| compound | space group | system | experiment | method | remark | result |
|---|---|---|---|---|---|---|
| sinoite (disilicon dinitride oxide) | - | (0 1 0) surface plane, 5.5 Å slab | - | PBE0@PBE | - | electron affinity (EA) 2.9 eV |
| Ba2SrHf3O9 | Cmmm, no. 65 | O-site Cl (site 4 of 4), on 1 of 18 sublattice sites | - | r2SCAN | doubtful: it includes the strain energy of another functional's geometry | energy of substitution 5.0 eV |
| CaMg2Bi2 | P-3m1, no. 164 | neutral vacancy on the Bi sublattice, 30-atom supercell, elemental reference states | - | SevenNet-0 (machine-learned potential) | - | formation enthalpy 2.0 eV |
| β-manganese monoboride | - | (0 0 1) surface plane, 8.1 Å slab | - | r2SCAN | - | total magnetic moment per atom 1.1 μB per atom |
| Si3C2Ge | I-4m2 | (100) surface, 9.8 Å film | - | PBEsol | - | surface energy σ 1.1 J m⁻² |
| GeCrTe3 | - | Cr-site Ga in a sheet, on 1 of 6 sublattice sites | - | PBEsol | - | electron affinity (EA) 4.8 eV |
| 2H-tungsten ditelluride | - | sheet, 2-layer slab | - | r2SCAN | - | electron affinity (EA) 3.6 eV |
| CsCl-type ruthenium monosilicide | - | Si-site As, on 1 of 16 sublattice sites | - | r2SCAN | - | energy of substitution 1.7 eV |
| WMoS2Se2 | P3m1, no. 156 | neutral W on the Mo site, 24-atom supercell, elemental reference states | - | PBE+D3(BJ) | - | formation enthalpy 0.3 eV |
| Y2ScInN4 | R-3m, no. 166 | - | - | PBE | - | bulk modulus B 168 GPa |
| Ni2Cu5 | C2/m, no. 12 | (0 0 1) surface plane, 14.9 Å slab | - | PBEsol | - | surface energy σ 2.2 J m⁻² |
| K3Ta2NbO9 | P4/mmm, no. 123 | neutral vacancy on the K sublattice (site 2 of 2), 30-atom supercell, elemental reference states | - | MACE-MPA-0 (machine-learned potential) | - | formation enthalpy 3.6 eV |
| GeIn3SbSe7 | P3m1, no. 156 | neutral vacancy on the Se sublattice (site 4 of 7), supercell of 36 atoms | - | HSE06 | doubtful: the step to a band edge, which was taken from another method's bands, may not hold here | theoretical gap between the highest occupied and lowest unoccupied levels 0.000 eV |
| sodium selenate | Fddd, no. 70 | - | - | HSEsol | - | theoretical widest gap in the density of states around EF 5.488 eV; theoretical gap between the highest occupied and lowest unoccupied levels 5.488 eV |
| CuAu-ordered InGaP2 | P-4m2 | - | InGaP2 (alloy, F-43m): electron mass 0.092 m_e (film, optically detected cyclotron resonance) | WC | - | electron effective mass 0.08 m_e |
| LaCuOS | P4/nmm | - | band gap 3.1 eV (298 K) | HSEsol | - | theoretical widest gap in the density of states around EF 2.803 eV; theoretical gap between the highest occupied and lowest unoccupied levels 2.803 eV |
| zinc-blende AlP | F-43m | (110) surface, 5.8 Å film | bulk AlP (F-43m): band gap 2.45 eV (300 K) | r2SCAN | - | theoretical band gap 0.7 eV |
| Hg5SeTe4 | Cm | - | - | MACE-MPA-0 (machine-learned potential) | - | Hill shear modulus 14.15 GPa; E_VRH 37.69 GPa; Poisson's ratio (Voigt–Reuss–Hill average) 0.332; longitudinal wave speed cL in a polycrystal 2.760 km/s; transverse sound velocity vt of the polycrystalline aggregate 1.385 km/s; θD^el 140.3 K |
| nickel | - | - | volume 10.94 Å³/atom (293 K, diffraction) | PBE | - | atomic volume 11 Å³/atom |
| ZrSi4GeN8 | I-4, no. 82 | - | - | PBE | - | atomic volume 11 Å³/atom |
| Ga3AlN4 | P-43m | neutral H interstitial, 32-atom cell, from the pure elements | - | PBE+D3(BJ) | doubtful: it includes the strain energy of another functional's geometry | formation enthalpy 3.1 eV |
| chromium tantalate | I41md, no. 109 | - | - | PBEsol | - | atomic volume 11 Å³/atom |
| Pt3Se2Te4 | Cm, no. 8 | Te-site Bi (site 1 of 4), Bi doping level: 8.33% | - | PBE | - | lattice parameter along the a axis 12.76 Å; length of lattice vector b 4.008 Å; unit-cell edge length c 8.833 Å; mean distance between the dopant and its 3 nearest neighbours 2.800 Å; relative variation of the volume per atom 1.047 % |
| GeSc2Se2Te2 | Imm2, no. 44 | (1 0 0) surface plane, 8.4 Å slab | - | PET-OMat-S (machine-learned potential) | - | surface energy σ 0.2 J m⁻² |
| GeSi3O8 | Cmmm, no. 65 | Si-site Bi (site 1 of 2), on 1 of 12 sublattice sites | - | PBEsol | - | lattice parameter along the a axis 6.063 Å; length of lattice vector b 6.157 Å; unit-cell edge length c 5.580 Å; mean distance between the dopant and its 6 nearest neighbours 2.104 Å; relative variation of the volume per atom 5.349 % |
| face-centered cubic technetium | - | substitutional Ru, on 1 of 27 sublattice sites | - | PBE | - | lattice parameter along the a axis 3.866 Å; mean distance between the dopant and its 12 nearest neighbours 2.725 Å; relative variation of the volume per atom -0.164 % |
| Cd3HgSe2S2 | Pm, no. 6 | - | - | PET-MAD-S 1.6+D3(BJ) (machine-learned potential) | - | Hill shear modulus 14.42 GPa; E_VRH 39.82 GPa; Γ-point frequency of the computational cell's topmost phonon branch 273.4 1/cm; ΔE_mix vs. Pm Cd3HgSe4 and Pm Cd3HgS4 3.113 meV/atom |
| B27 titanium monosilicide | - | (0 0 1) surface plane, 10.0 Å slab | - | PBE | - | density of states within about 0.2 eV of the Fermi energy 0.870 states/eV per atom |
| niobium nitride | - | (10-10) film, roughly 10 Å in thickness, outermost Nb sites occupied by Ta | - | RPBE | - | WF 3.9 eV |
| WMoGeSi3 | Amm2, no. 38 | (0 1 0) surface plane, 9.2 Å slab | - | PBE | - | WF 4.3 eV |
| rock-salt tin selenide | - | (0 0 1) surface plane, 12.1 Å slab | SnSe (orthorhombic (GeS-type, Pnma)): electron affinity 4.03 eV ((100) face, photoemission plus optical absorption) | HSE06 | - | electron affinity (EA) 3.5 eV |
| Sr4Bi3 | I-43d, no. 220 | neutral vacancy on the Bi sublattice, supercell size: 28 atoms, chemical potential limit: Bi-rich | - | PET-OMat-S (machine-learned potential) | - | formation enthalpy 0.6 eV |